Simulation summary

| compound | space group | system | expt. | functional | remark | result |
|---|---|---|---|---|---|---|
| cubic Na6SbAsO8 | P23 | - | - | LDA | - | directionally averaged hole effective mass (harmonic mean) 3.957 m₀ |
| rutile tin dioxide | - | +1.5% [001] uniaxial strain | unstrained SnO2 (rutile, P42/mnm): band gap 3.5 eV | GW (G0W0@PBE) | - | calculated energy band gap 1.9 eV |
| tetragonal GeO2 (germanium dioxide) | P43212 | - | GeO2 (P42/mnm): electronic permittivity 4.4 (along c) | PBE | - | lowest optical phonon frequency at Γ (imaginary shown as negative) 66.84 1/cm; ⟨ε∞⟩ 2.901 |
| Mo2Ta2TiSe10 | P3m1 | - | - | vdW-DF-cx | - | N(E) within ~0.4 eV of EF 0.495 states/eV per atom |
| L12 FePd3 | Pm-3m | - | saturation moment per atom 1 μB (Cu3Au type, approximate value) | PBEsol | doubtful | magnetization M 1.1 μB/atom |
| SnGeS2Se2 | - | sheet, +2% uniaxial strain along a shortest lattice vector | - | MS2 | - | E_vac − E_CBM 5.6 eV |
| orthorhombic WMoO5 | Amm2 | - | - | PET-OMAD-S (machine-learned potential) | - | lowest optical phonon frequency at Γ (imaginary shown as negative) 87.84 1/cm |
| tetragonal LiInO2 (lithium indium oxide) | I41/amd | (001) plane strained biaxially by +3.6% | - | SCAN | - | calculated minimum direct band gap 2.883 eV |
| orthorhombic ZrHfSi2 | Pmm2 | - | - | PBEsol | - | N(E) within ~0.4 eV of EF 0.407 states/eV per atom |
| monoclinic Sc3InO6 | Pm | at a pressure of 8 GPa | - | r2SCAN | doubtful | directionally averaged hole effective mass (harmonic mean) 1.430 m₀ |
| trigonal ZnCdTe2 | P3m1 | (0001) plane strained biaxially by -0.8% | - | bond-order (force field) | - | energy difference ΔE with respect to the unstrained lattice 0.301 meV per atom; average in-plane stress (tensile positive) -0.411 GPa |
| 3R-CuYO2 | - | +0.5% [0001] uniaxial strain | - | SevenNet-0 (machine-learned potential) | - | lowest optical phonon frequency at Γ (imaginary shown as negative) 118.5 1/cm |